DFT results

* TiMo6Cr in Cmmm: HISS volume 15 Å³ per atom
* cubic InFe₃ in Fm-3m, no. 225: DFT-PBEsol volume 13 Å³ per atom
* orthorhombic Ta₂Co₄Si₃Ge in Amm2, no. 38: PET-OMat-S (machine-learned potential) volume 13 Å³ per atom
* orthorhombic In₆Rh₄Sc₃Zr₃ in Amm2, no. 38: DFT-PBEsol volume 19 Å³ per atom
* orthorhombic C₄H₁₀NO₅Re in Pca2₁, no. 29, at 1 GPa: MACE-MPA-0+D3(BJ) (machine-learned potential) volume 9 Å³ per atom [measured: C4H10NO5Re (Pca21) at ambient pressure: volume = 9.40 Å³/atom (100 K, diffraction)]
* hexagonal ZrS₂ in P6₃mc, no. 186, (0001) in-plane biaxial strain of +0.5%: r²SCAN+rVV10 volume 23 Å³ per atom
* Mg2HgZnSe3S in Cm, at 4.5 GPa: DFT-HSE06 volume 24 Å³ per atom
* C22H14N2 in P21/c, at 1 GPa: rVV10 volume 9 Å³ per atom [measured: C22H14N2 (P21/c) at ambient pressure: volume = 9.59 Å³/atom (293 K, diffraction)]
* rhombohedral InAgSe₂ in R-3m, no. 166: DFT-PBEsol volume 22 Å³ per atom [measured: InAgSe2 (I-42d): volume = 27.27 Å³/atom (diffraction)]
* tetragonal Ga₂Al₄IrCe in P4/mmm, no. 123: rVV10 volume 19 Å³ per atom
* tetragonal Ga₂In₃Sb₅ in I-4m2, no. 119: MS1 volume 33 Å³ per atom
* orthorhombic WTeO₆ in Cmmm, no. 65: DFT-r2SCAN volume 15 Å³ per atom